| Crystal | Space group | System | measured | Method | Remark | Volume [Å³/atom] |
|---|---|---|---|---|---|---|
| Cd1 O6 Si2 Zn1 | R3 | - | - | GGA-PBEsol | - | 9.8 |
| Al6 As5 Ga1 Sb2 | R3m | under biaxial strain of +0.8% in the (0001) plane | - | PET-OMat-S (machine-learned potential) | - | 25.7 |
| Co1 Mo1 Si2 | P4/mmm | - | - | GGA-PBE | - | 12.5 |
| VCoSn | P-62c | - | - | GGA-PBE | - | 15.2 |
| Ca2TiSnO6 | P4/mmm | - | - | GGA-PBEsol | - | 12.2 |
| Au4InSn | C2 | +0.8% biaxial strain in the (001) plane | - | GGA-PBEsol | - | 19.4 |
| Co2 Nb1 Ti1 | Pmm2 | - | - | GGA-PBE | - | 13.7 |
| Al1 Co1 Ni2 | R-3m | - | - | EAM (force field) | doubtful: it relaxed to a cell whose proportions differ from the given one's by over 8% | 12.1 |
| C3 Nb2 Ta3 Ti1 | Cm | under biaxial strain of +2% in the (001) plane | - | PET-OMat-S (machine-learned potential) | - | 14.3 |
| hcp La | P63/mmc | under biaxial strain of -0.8% in the (0001) plane | unstrained La (Fm-3m): volume = 37.13 Å³/atom (diffraction) | LDA | - | 32.2 |
| cubic CsCdCl3 | - | under biaxial strain of -3% in the (001) plane | unstrained CsCdCl3 (Pm-3m): volume = 28.12 Å³/atom (diffraction) | SevenNet-l3i5+D3(BJ) (machine-learned potential) | - | 28.1 |
| Co2 Ge4 Ni1 Pd1 | Pm | under biaxial strain of +1.5% in the (001) plane | - | GGA-PBE | - | 14.4 |
| CdZnSSe | P3m1 | at 1 GPa | - | GGA-PBE | - | 24.4 |
| β-MgCl2 | P-3m1 | - | volume = 22.68 Å³/atom (diffraction) | PET-OMat-S+D3(BJ) (machine-learned potential) | - | 22.0 |
| Fe7 Ga16 Zr6 | I4/mmm | - | - | GGA-PBE | - | 15.7 |
| Ga4 Mn1 | Im-3m | - | - | SevenNet-0 (machine-learned potential) | - | 17.6 |